Simulation summary

1. AuAgSn₄ (P4/mmm): TM calculated bandgap energy 0.00 eV
2. AgZnAlSe₃ (Cm): r²SCAN (remark: without LO-TO splitting) highest phonon wavenumber at q = 0 (without LO–TO splitting) 386 1/cm
3. cubic scandium mononitride: AM05 volume per atom 11.2 Å³ per atom [experiment: volume = 10.94 Å³/atom (diffraction)]
4. theta-tantalum mononitride (P-6m2), +1.5% biaxial strain in the (10-10) plane: PET-MAD-S 1.6 (machine-learned potential) (remark: without LO-TO splitting) highest phonon wavenumber at q = 0 (without LO–TO splitting) 485 1/cm
5. ordered Sn₀.₅Si₁.₅C₃ (Cm), at 10 GPa: r²SCAN density of states within about 0.2 eV of the Fermi energy 0.150 states/eV per atom
6. Ga₄Al₂P₅Sb (P3m1): PET-OMat-S (machine-learned potential) second-order elastic constant C44 35.22 GPa, Poisson's ratio from the Hill-averaged bulk and shear moduli 0.255, hardness (Vickers, empirical estimate) 6.056 GPa, longitudinal sound speed in the polycrystalline material 5.674 km s⁻¹, transverse elastic wave velocity in the polycrystal 3.253 km s⁻¹, elastic Debye temperature θD 382.5 K
7. Ti2AlN (P63/mmc), +1% uniaxial strain along [1-100]: TPSS calculated bandgap energy 0.00 eV [experiment: unstrained Ti2AlN (MAX phase, P63/mmc): band gap = 0 eV (a metal, no gap)]
8. Hf3RuN4 (Cmmm): MACE-MPA-0 (machine-learned potential) Voigt–Reuss–Hill shear modulus 82.12 GPa, E_VRH 217.0 GPa, Poisson's ratio from the Hill-averaged bulk and shear moduli 0.321, longitudinal sound speed in the polycrystalline material 4.957 km s⁻¹, transverse elastic wave velocity in the polycrystal 2.543 km s⁻¹, elastic Debye temperature θD 377.7 K
9. Pb₇Sn₃ (C2/m): SevenNet-0 (machine-learned potential) (remark: without LO-TO splitting) highest phonon wavenumber at q = 0 (without LO–TO splitting) 72 1/cm
10. Ga₄TeS₃H₄ (P1): rMS-RPBEl mh* (harmonic average over directions) 0.318 m_e
11. In₂GaAsP₂ (Cm): r²SCAN density of states within about 0.2 eV of the Fermi energy 0.212 states/eV per atom
12. Ba₄SbI₅ (C2/m): LDA calculated bandgap energy 1.30 eV
13. Sr₈N₄Se (F-43m): r²SCAN enthalpy of formation -0.87 eV per atom
14. ScAlSb₂S₆ (R3m): HSE06+D3(BJ) enthalpy of formation -1.01 eV per atom
15. BeAg₂SiSe₄ (I-4): r2SCAN+D4 CBM effective mass 0.17 m_e
16. ZrSe (Cmcm): GGA-PBEsol bulk resistivity at room temperature 27.6 μΩ·cm
17. TiMo5Si4 (P4/mmm): HSEsol volume per atom 14.0 Å³ per atom
18. SrAlGaB2O7 (R3), +1.5% biaxial strain in the (0001) plane: r²SCAN lowest zone-centre optic mode frequency (negative when imaginary) 27.00 1/cm
19. D019 Fe₃Sn, +2.4% biaxial strain in the (0001) plane, other dimensions held: HSE magnetization M 2.21 μ_B/atom [experiment: Fe3Sn (P63/mmc): net moment = 1.7 μB/atom (at 2 K, by SQUID magnetometry, on a single crystal)]
20. MgFeO₂ (I4₁/amd): GGA-PBEsol enthalpy of formation -1.79 eV per atom
21. TiSn₃S₇Se (R3m): r²SCAN calculated bandgap energy 0.71 eV
22. SrCaNCl (R-3m): PET-MAD-S 1.6 (machine-learned potential) lowest zone-centre optic mode frequency (negative when imaginary) 55.74 1/cm
23. Y₃Zn₂Si (P4/mmm): SevenNet-0 (machine-learned potential) Voigt–Reuss–Hill shear modulus 20.76 GPa, E_VRH 56.66 GPa, second-order elastic constant C11 90.65 GPa, second-order elastic constant C12 64.91 GPa, second-order elastic constant C13 57.09 GPa, second-order elastic constant C33 89.36 GPa
24. La₄Te₂Se₂H₃F (Cm): LDA (remark: doubtful: it includes the strain energy of another functional's geometry) ΔH_mix relative to La₂TeSeH₂ (P-6m2) and La₂TeSeF₂ (P-6m2) 3.878 meV/atom
25. Cu2ZnGeSe3Te (Cm): PET-MAD-S 1.6 (machine-learned potential) volume per atom 23.1 Å³ per atom
26. HgPb3S3Se (Pmmm): r²SCAN calculated density 7.983 g cm⁻³, average nearest-neighbor distance ⟨dNN⟩ 2.927 Å, a-axis length 4.203 Å, b-axis lattice constant 5.904 Å, lattice constant c 8.359 Å, average nearest-neighbor distance at the 6-coordinate Hg site 2.913 Å
27. Zr₂HfN (Immm): r²SCAN bulk resistivity at room temperature 30.0 μΩ·cm
28. La₂Ag₂O₅ (C2/m), at 8 GPa: r²SCAN a-axis length 12.54 Å, b-axis lattice constant 4.174 Å, lattice constant c 5.137 Å, calculated density 7.488 g cm⁻³, average nearest-neighbor distance ⟨dNN⟩ 2.135 Å, minimum distance from Ag to its nearest neighbors 2.070 Å
29. CsCaCO3F (P-6m2): r²SCAN εs 8.8
30. CaF2-type cobalt disilicide, +6.75% shear strain between [110] and [001]: PET-OMat-S (machine-learned potential) (remark: without LO-TO splitting) highest phonon wavenumber at q = 0 (without LO–TO splitting) 355 1/cm
31. V₆WGe (Pm-3): GGA-PBEsol bulk modulus B0 208 GPa
32. lithium stannate (Cmc2₁): GGA-PBEsol lowest zone-centre optic mode frequency (negative when imaginary) 96.93 1/cm, average high-frequency dielectric constant 3.608, average lattice thermal conductivity at 300 K 6.393 W m-1 K-1, mean phonon thermal conductivity κph at 300 K, excluding phonon-isotope scattering 6.497 W m-1 K-1, static refractive index n(0) averaged over directions 1.899